Crystal & Space group & System & Method & Remark & Result & experiment \\
\hline
vanadium ditelluride (VTe2) & - & atomically thin sheet, untwisted bilayer, Te facing a hollow of the other layer & DFT (PBE) & - & net magnetic moment 0.3 μB per atom & - \\
LuO3Y & P-3m1 & 2:2 superlattice & HSE06@PBE & - & calculated band gap 5.9 eV & - \\
Hf3Zr3C2N2 & Pm & 2 + 2 superlattice & PET-OMat-S (machine-learned potential) & - & volume 15 Å³ per atom & - \\
WC-type NbN & P-6m2 & - & r2SCAN meta-GGA & - & volume 11 Å³ per atom & volume 10.44 Å³/atom (diffraction) \\
CdHgS2 & Pmc2_1 & 1:1 superlattice & r2SCAN meta-GGA & - & density 6.062 g/cm³; mean distance to the nearest neighbour 2.552 Å; lattice constant a 4.188 Å; lattice constant b 7.235 Å; lattice constant c 6.819 Å; mean distance from Cd to its 4 nearest neighbours 2.548 Å & - \\
Ge3Si3Sn2 & Pm & 1:1 superlattice & rVV10 & - & density of states within about 0.4 eV of the Fermi level 0.114 states/eV per atom & - \\
WSSe & - & sheet, two layers, parallel, S over W & PBE+D3(BJ) & doubtful & electron affinity 3.3 eV & - \\
Al3InP4 & Amm2 & - & DFT (PBEsol) & - & calculated band gap 1.3 eV & - \\
CuAu-ordered AsGa2Sb & - & 1:1 superlattice & DFT-LDA & doubtful: the k-mesh, or the interpolation on it, may be too coarse & elastic Debye temperature 279.0 K & - \\
NbSSe & R3m & - & rev-vdW-DF2 & - & formation energy -1.1 eV per atom & - \\
BiGaSb2Se6 & P1 & 1:1 superlattice & DFT (PBE) & - & volume 33 Å³ per atom & - \\
AlLaLuO6Y & R3 & 2:2 superlattice & DFT (PBEsol) & - & volume 13 Å³ per atom & - \\
molybdenum ditelluride (MoTe2) & - & atomically thin sheet & rev-vdW-DF2 & - & lattice constant a 3.530 Å; mean distance to the nearest neighbour 2.729 Å; height between the outermost atoms 3.629 Å & - \\
Al2AsGa2P2Sb & P-4 & 2:2 superlattice & PET-OMat-S (machine-learned potential) & - & elastic Debye temperature 364.3 K & - \\
AlAs2GaIn2Sb2 & Pm & 1:1 superlattice & DFT (PBE) & doubtful: it includes the strain energy of another functional's geometry & formation energy -0.2 eV per atom & - \\
SnSb2Te4 & - & sheet, two layers, parallel, Te over Te & rVV10 & - & calculated smallest direct gap 0.617 eV & - \\